rhombohedral Cd₂Ca₂KAs₃ in R3̄m was studied in mBEEF, where its calculated smallest direct gap equals 0.168 eV.
tetragonal In₂Ba₃O₆ in I4/mmm ((110) plane strained biaxially by +1%) was studied in r2SCAN+D3(BJ)-ATM, where its calculated smallest direct gap equals 1.887 eV.
Within TPSSh, monoclinic Ga₂PAs in C2/m is found to have a calculated smallest direct gap of 1.283 eV. As measured, GaP0.5As0.5 (alloy, F-43m) has a smallest direct gap of 2.04 eV (polycrystal, 1e+17 carriers per cm³, 300 K, electroreflectance).
Within HSE06, tetragonal AlHg₂CuSe₄ in I4̄ (at the lattice parameters of CuHg₂AlS₄) is found to have a calculated smallest direct gap of 1.300 eV.
rhombohedral AlScLa₂O₆ in R3̄ was studied in TPSSh, where its calculated smallest direct gap equals 5.476 eV.
Within MN15-L, rhombohedral ZnPb₃S₂Se₂ in R3m (at the lattice parameters of Pb₃CdS₂Se₂) is found to have a calculated smallest direct gap of 0.936 eV.
Within SOGGA11-X, orthorhombic LiSi₂P₃ in Imm2 (strained +0.75% in shear between [001] and [100]) is found to have a calculated smallest direct gap of 2.623 eV, an energy relative to the unstrained cell of 0.182 meV/atom and a shear stress of 0.410 GPa.
Within HSEsol, antiperovskite SnSr₃O in Pm3̄m (remark: doubtful: the gap is so narrow that the bands may be crossed or inverted) is found to have a calculated smallest direct gap of 0.126 eV.
Within HSE06, rhombohedral Al₅P₄Sb in R3m is found to have a calculated smallest direct gap of 1.405 eV.
Within HISS+SOC, Ca2Si3O8 in C2/m (on the lattice of Ca2Ge3O8) is found to have a calculated smallest direct gap of 6.918 eV.
Within HSE06, orthorhombic NH₄At in Imm2 ((001) plane strained biaxially by +1%) is found to have a calculated smallest direct gap of 3.867 eV.
Within rVV10, 1T-hafnium(IV) selenide in P3̄m1 is found to have a calculated smallest direct gap of 1.360 eV. Experiment gives it a smallest direct gap of 2.02 eV (1T, reflectivity).
Sr3V2O8 in R-3m was studied in HISS+SOC, where its calculated smallest direct gap equals 6.459 eV. Measurements on it find an optical gap of 3.85 eV (rhombohedral, fundamental absorption boundary, optical absorption).
monoclinic Sn₂Zn₂As₃Sb in C2 was studied in HISS, where its calculated smallest direct gap equals 0.858 eV.
Within evGW@r2SCAN, trigonal ZrTi₂Sr₃O₉ in P3̄m1 ((0001) plane strained biaxially by -1.2%) is found to have a calculated smallest direct gap of 5.076 eV.
orthorhombic Pb₃BaS₄ in Cmmm (+0.8% [010] uniaxial strain) was studied in EV93, where its calculated smallest direct gap equals 1.407 eV.
Within DD-RSH-CAM, NaAlI4 in I-4 (on the lattice of CuAlI4) is found to have a calculated smallest direct gap of 5.810 eV.
tetragonal Al₂GaIn₃As₆ in P4̄m2 was studied in evGW@r2SCAN, where its calculated smallest direct gap equals 1.325 eV.
Within HSE06+D3(BJ), trigonal Rh₃P₃I₅Br in P31m is found to have a calculated smallest direct gap of 0.477 eV and a hole mass (harmonic mean over directions) of 0.430 m_e.
Within optPBE-vdW, orthorhombic MgCa₂AsSb in Cmc2₁ is found to have a calculated smallest direct gap of 1.263 eV.
GaAlB3N5 in R3m (at 5 GPa) was studied in r2SCAN, where its calculated smallest direct gap equals 3.951 eV.
Within GW (G0W0 from HSE06), SrSiN2 in I-42d (on the lattice of SrGeN2) is found to have a calculated smallest direct gap of 4.772 eV. Experiment gives unstrained SrSiN2 (P21/c) a band gap of 4.2 eV (powder, diffuse reflectance).
Cs2SeCl4Br2 in I4/mmm (+1.5% biaxial strain in the (001) plane) was studied in DSH, where its calculated smallest direct gap equals 4.281 eV.
Al2SiO5 in Cmcm was studied in r2SCAN, where its calculated smallest direct gap equals 6.582 eV. Measurements on Al2SiO5 (Pnma) find a band gap of 9.1 eV (single crystal, XPS valence edge plus core-level electron energy loss onset).